DFT results

- GeZr2O6 (space group No. 21): HSE06 theoretical minimum direct energy gap 6.195 eV
- ordered Hf0.75Ti0.25Se2, free-standing 2D crystal, in-plane uniaxial ε = +0.5%, ⊥ shortest lattice translation: PBE strain energy per atom 0.206 meV/atom, in-plane uniaxial stress (+ tensile, − compressive) 0.338 N/m
- KAuO2 (space group No. 63), -1% strain applied along the [001] axis: PBE+D3 (remark: doubtful) directionally averaged hole effective mass (harmonic mean) 2.509 m₀
- Hf3W3C5 (space group No. 8), under biaxial strain of +1.5% in the (001) plane, other dimensions fixed: r2SCAN density of electronic states g(E) within roughly 0.4 eV on either side of the Fermi level 0.356 states/eV per atom, strain energy per atom 9.497 meV/atom, mean biaxial stress (tension positive) 8.074 GPa
- MgZn2O3 (space group No. 186), biaxial ε_∥ = +3%, (10-10) plane: PBE+D3 theoretical electronic band gap 1.28 eV; vs expt.: MgZn2O3 (alloy, P63mc): band gap = 3.99 eV (film, optical transmission)
- Al3B5N8 (space group No. 5): PBE theoretical electronic band gap 2.94 eV
- Y2O2Se (space group No. 164): HSE06@PBE theoretical minimum direct energy gap 3.355 eV
- ordered Sn0.75Ge0.25S0.25Se1.75, free-standing 2D crystal, -1% in-plane biaxial strain: PBEsol (remark: doubtful) electron effective mass 0.36 m₀
- B2NP (space group No. 156), pressurized to 6 GPa: PBE+D3(BJ) (V − V_0)/V_0 -7.879 %
- Mo2Ru3 (space group R-3m), +2% biaxial strain in the (10-10) plane: r2SCAN density of electronic states g(E) within roughly 0.2 eV on either side of the Fermi level 1.175 states/eV per atom
- ordered Hf0.5Ti0.5Si (space group No. 11): PBEsol density of electronic states g(E) within roughly 0.2 eV on either side of the Fermi level 0.288 states/eV per atom
- Mn3Ni3Sn2 (space group Amm2), -2.4% biaxial strain in the (001) plane: SevenNet-l3i5 (machine-learned potential) strain energy per atom 8.407 meV/atom, mean biaxial stress (tension positive) -4.027 GPa